CeNiZn (P-62m): calculated and measured properties

Lattice constant a
- lab: 7.141 Å
- calculated, PBEsol: 6.864 Å
- calculated, r2SCAN: 7.01 Å

Lattice constant c
- lab: 3.888 Å
- calculated, r2SCAN: 3.801 Å
- calculated, PBEsol: 3.845 Å